Li3Te2 in P4mm, tetragonal / DFT-r2SCAN / DOS within ~0.2 eV of EF: 0.405 states/eV per atom / Drude ħω_p (rms average over x, y and z): 3.731 eV / free-carrier plasma energy in the ab plane: 4.552 eV / intraband plasma energy for polarisation parallel to the c axis: 0.567 eV / orientation-averaged ρλ product: 21.14 10⁻¹⁶ Ω m² / basal-plane ρλ: 14.23 10⁻¹⁶ Ω m²
Sr2CdO3 in P-3m1, trigonal / DFT-r2SCAN / elastic modulus C33: 171.7 GPa / elastic modulus C44: 50.34 GPa / Poisson's ratio νH in the Hill approximation: 0.309 / longitudinal acoustic velocity (polycrystalline average): 5.369 km/s / vt (polycrystal): 2.825 km/s / Debye temperature from elastic constants: 375.6 K
BaSr2SnO in P4/mmm / r2SCAN+D3(BJ) (remark: doubtful: it includes the strain energy of another functional's geometry) / ΔE_mix vs. Pm-3m Ba3SnO and Pm-3m Sr3SnO: 29.81 meV per atom
indium monoantimonide in Cmcm, orthorhombic, (010)-plane biaxial strain: +2.4% / DFT-r2SCAN / longest Sb bond length in the first coordination shell: 4.231 Å / out-of-plane strain ε⊥ for the (010) orientation: -1.386 %
ZnGaAsO in Pca2_1, orthorhombic / DFT-PBEsol / GH: 38.44 GPa / VRH-averaged elastic modulus E: 100.8 GPa / Poisson's ratio νH in the Hill approximation: 0.311 / longitudinal acoustic velocity (polycrystalline average): 4.950 km/s / vt (polycrystal): 2.592 km/s
GaAl4N2As3 in R3m, rhombohedral, (0001)-plane biaxial strain: +0.75% / DFT-PBEsol (remark: without LO-TO splitting) / top zone-centre optical mode: 685 cm⁻¹
Mn2B2Si in Cmmm, orthorhombic, (001) in-plane biaxial strain of -2.4%, no out-of-plane cell relaxation / SCAN+rVV10 / theoretical band gap: 0.00 eV
PtCu6Zn in P4/mmm, tetragonal / optB88-vdW / DOS within ~0.2 eV of EF: 0.285 states/eV per atom
Ca3HgZn2Te6 in P3m1, trigonal / DFT-PBEsol / effective mass of electrons: 0.10 m_0
LaCuSnS3 in P2_1/m, monoclinic, (001)-plane biaxial strain: -2% / vdW-DF3-opt1 / theoretical Eg^dir: 1.517 eV
LiAg2Al3O6 in C2/m, monoclinic, in the unit cell of LiAg2Ga3O6 / DFT-r2SCAN / static dielectric constant ε0: 10.8
Li2CdSiSe4 in I-4, tetragonal, uniaxially strained by -2.4% along [100] / vdW-DF-cx / E(ε) − E(0): 1.013 meV per atom / longitudinal stress in uniaxial tension (+) or compression (−): -0.558 GPa
FeCoAl2 in Fm-3m, at 15 GPa / DFT-PBEsol / DOS within ~0.2 eV of EF: 0.836 states/eV per atom / mean magnitude of the group velocity on the Fermi surface: 3.104 10⁵ m/s / GH: 154.8 GPa / VRH-averaged elastic modulus E: 386.5 GPa / elastic modulus C11: 414.2 GPa / elastic modulus C12: 177.6 GPa
Sc4SnO8 in C2/m, monoclinic / SevenNet-l3i5 (machine-learned potential) / minimum optical phonon frequency ω_min at the Γ point (imaginary modes negative): 91.43 cm⁻¹
Cu2CdSiSeTe3 in Cm, monoclinic / r2SCAN+SOC / theoretical Eg^dir: 0.551 eV
vanadium trichloride in R-3c, rhombohedral / DFT-HSE06 / atomic volume: 21.7 Å^3/atom; vs expt.: VCl3 (R-3): volume = 22.62 Å³/atom (diffraction)